r²SCAN+D3(BJ) predicts that TiZrSe₂S₂ [Pm] (1 + 1 superlattice) has a formation energy of -1.56 eV/atom.

RPA@r²SCAN gives L12 Co₃V a formation energy of -0.07 eV/atom.

LAK predicts that PtW [Pmma] has a formation energy of -0.20 eV/atom.

RPA@r²SCAN predicts that Mo2AlN [P-6m2] has a formation energy of -0.27 eV/atom.

PBEsol+D3(BJ)-ATM gives NbTiC [P3m1] (1 + 1 superlattice) a formation energy of -0.59 eV/atom.

PET-OMat-S (machine-learned potential) predicts that Ru₂VSi [Fm3̄m] (remark: not the ground state) has a formation energy of -0.54 eV/atom.

HSE06 predicts that HgZnAs₂P₂ [C2] (1 + 1 superlattice) (remark: doubtful: it includes the strain energy of another functional's geometry) has a formation energy of -0.07 eV/atom.

r2SCAN gives FeCoPt6 [R-3m] (2 + 2 superlattice) a formation energy of -0.22 eV/atom.

PBEsol gives Cu₂RbCl₂I [P2₁/m] a formation energy of -0.94 eV/atom.

HSE06 gives Pt₂CoMn [P4/mmm] (remark: not the ground state; doubtful: it includes the strain energy of another functional's geometry) a formation energy of -0.57 eV/atom.

LDA predicts that HfTiAg2 [P21/m] (2 + 2 superlattice) (remark: doubtful: it includes the strain energy of another functional's geometry) has a formation energy of -0.05 eV/atom.

LDA gives MgCoNiIn [F-43m] a formation energy of -0.09 eV/atom.

PBEsol gives HfZrCdC [C2/m] (2 + 2 superlattice) a formation energy of -0.65 eV/atom.

PET-MAD-S 1.6 (machine-learned potential) gives MgAgSr₂ [P2₁/m] a formation energy of -0.15 eV/atom.

rev-vdW-DF2 gives a sheet of Ni2SnTe2 a formation energy of -0.20 eV/atom.

PBEsol gives PtSr₃Ba₂ [Immm] a formation energy of -0.30 eV/atom.

PBEsol gives BiAg [Pmma] a formation energy of 0.04 eV/atom.

SevenNet-0 (machine-learned potential) gives CdZnAu₂Mg₄Ba₂ [P4mm] (2 + 2 superlattice) (remark: doubtful: it relaxed to a cell whose proportions differ from the given one's by over 8%) a formation energy of -0.42 eV/atom.

LDA gives CoWTiNb [P4mm] (remark: doubtful: it includes the strain energy of another functional's geometry) a formation energy of -0.12 eV/atom.

r2SCAN predicts that Si₂Ge₂N₄SO [Cm] (2 + 2 superlattice) has a formation energy of -0.96 eV/atom.

PET-OMat-S (machine-learned potential) predicts that In₃Ni₂ [P3̄m1] has a formation energy of -0.17 eV/atom. When it is measured, the formation enthalpy is -104 kJ/mol, or -0.215 eV per atom (at 298 K).

LAK gives In₂AsP [Cm] a formation energy of -0.45 eV/atom.

r2SCAN predicts that Ru3Ir [P63/mmc] has a formation energy of -0.06 eV/atom.

HSE06 gives Ir₂Nb₂SiGe [P6̄m2] (remark: doubtful: it includes the strain energy of another functional's geometry) a formation energy of -0.80 eV/atom.

r2SCAN predicts that ZrTiNi4 [Cmmm] has a formation energy of -0.34 eV/atom.

LDA gives Co₂Nb [Fd3̄m] (remark: doubtful: it includes the strain energy of another functional's geometry) a formation energy of -0.25 eV/atom. In the lab, Co2Nb (Fd-3m) shows a formation enthalpy of -13.7 kcal/mol, or -0.198 eV/atom (298 K).

PBEsol gives TiZrK₂O₆ [Cm] (1 + 1 superlattice) a formation energy of -2.46 eV/atom.

PBEsol gives Hf6MnInBi [P-6] a formation energy of -0.21 eV/atom.

HSE06 predicts that RuPSe [P2₁/c] has a formation energy of -0.65 eV/atom.

LDA predicts that NiCo₃ [C2/m] (remark: doubtful: it includes the strain energy of another functional's geometry) has a formation energy of 0.03 eV/atom.

PET-OMAD-S+D3(BJ) (machine-learned potential) gives CsKAu2Cl8 [C2] (1 + 1 superlattice) a formation energy of -1.04 eV/atom.

optB88-vdW gives In₃AuPd [P2/m] (1 + 1 superlattice) (remark: doubtful: it includes the strain energy of another functional's geometry) a formation energy of -0.23 eV/atom.